AgTi2O5 [#63] / r2SCAN meta-GGA / shear elastic modulus 25 GPa / Young's modulus of elasticity 72 GPa
NiMnGe2O6 [R-3] / r²SCAN+U / shear elastic modulus 85 GPa / Young's modulus of elasticity 223 GPa
BaCu2SnS4 [#152] / r2SCAN meta-GGA / shear elastic modulus 28 GPa / Young's modulus of elasticity 72 GPa
Ni10Co5O16 [C2] / r²SCAN+U / shear elastic modulus 72 GPa / Young's modulus of elasticity 193 GPa
KBC7 [#187] / r²SCAN+rVV10 / shear elastic modulus 69 GPa / Young's modulus of elasticity 171 GPa
WMo2N3 [#123] / r2SCAN meta-GGA / shear elastic modulus 220 GPa / Young's modulus of elasticity 544 GPa
Li2PbO3 [#15] / r2SCAN meta-GGA / shear elastic modulus 53 GPa / Young's modulus of elasticity 132 GPa
MgAl2Te4 [#166] / r²SCAN+rVV10 / shear elastic modulus 17 GPa / Young's modulus of elasticity 42 GPa
Ca3InO [#221] / r2SCAN meta-GGA / shear elastic modulus 30 GPa / Young's modulus of elasticity 76 GPa
Cu2Sc2O5 [#33] / r²SCAN+U / shear elastic modulus 69 GPa / Young's modulus of elasticity 182 GPa
NiPdTe3 [#186] / r²SCAN+rVV10 / shear elastic modulus 27 GPa / Young's modulus of elasticity 70 GPa
Cr3Si [#223] / GGA-PBEsol / shear elastic modulus 167 GPa / Young's modulus of elasticity 415 GPa; vs experiment: shear modulus = 137 GPa, Young's modulus = 342 GPa (single crystal, Voigt-Reuss mean of ultrasonic elastic constants)
Co16SnSi15 [#146] / r2SCAN meta-GGA / shear elastic modulus 121 GPa / Young's modulus of elasticity 311 GPa
Sc2Zr3Ge5 [#63] / r2SCAN meta-GGA / shear elastic modulus 66 GPa / Young's modulus of elasticity 166 GPa
ZnInBr3 [#62] / r²SCAN+rVV10 / shear elastic modulus 11 GPa / Young's modulus of elasticity 28 GPa
GdSc15O24 [#5] / r2SCAN meta-GGA / shear elastic modulus 83 GPa / Young's modulus of elasticity 215 GPa
Mg4SnGe11Se24 [#149] / r2SCAN meta-GGA / shear elastic modulus 15 GPa / Young's modulus of elasticity 38 GPa
PdZrO4 [Cmmm] / r2SCAN meta-GGA / shear elastic modulus 86 GPa / Young's modulus of elasticity 229 GPa
Lu5MgAl5SiO18 [#4] / r2SCAN meta-GGA / shear elastic modulus 128 GPa / Young's modulus of elasticity 322 GPa
Gd6Y6Mg3Al10Si6O48 [#148] / r2SCAN meta-GGA / shear elastic modulus 92 GPa / Young's modulus of elasticity 233 GPa
K2Sc9Te10 [#164] / r²SCAN+rVV10 / shear elastic modulus 26 GPa / Young's modulus of elasticity 66 GPa
CuNiTe2 [#164] / r2SCAN meta-GGA / shear elastic modulus 29 GPa / Young's modulus of elasticity 78 GPa
KSc4Zr6C9F2 [R-3m] / r²SCAN+rVV10 / shear elastic modulus 93 GPa / Young's modulus of elasticity 232 GPa
CsLiMg2Te3 [#17] / r²SCAN+rVV10 / shear elastic modulus 14 GPa / Young's modulus of elasticity 34 GPa
W35C37 [Cm] / r2SCAN meta-GGA / shear elastic modulus 277 GPa / Young's modulus of elasticity 672 GPa
NaZn3InTe5 [P213] / r²SCAN+rVV10 / shear elastic modulus 19 GPa / Young's modulus of elasticity 49 GPa
GdSc22AlTe12S24 [#6] / r²SCAN+rVV10 / shear elastic modulus 33 GPa / Young's modulus of elasticity 82 GPa
Ta2WCo3Ga2As [#21] / r2SCAN meta-GGA / shear elastic modulus 109 GPa / Young's modulus of elasticity 279 GPa
Ru5ZnAl7 [#129] / r2SCAN meta-GGA / shear elastic modulus 111 GPa / Young's modulus of elasticity 277 GPa
InAlP2 [#115] / r²SCAN+rVV10 / shear elastic modulus 41 GPa / Young's modulus of elasticity 106 GPa
2H-MoTe2 / r²SCAN+rVV10 / shear elastic modulus 19 GPa / Young's modulus of elasticity 49 GPa
Hf4Ge5Se5 [#139] / r²SCAN+rVV10 / shear elastic modulus 60 GPa / Young's modulus of elasticity 150 GPa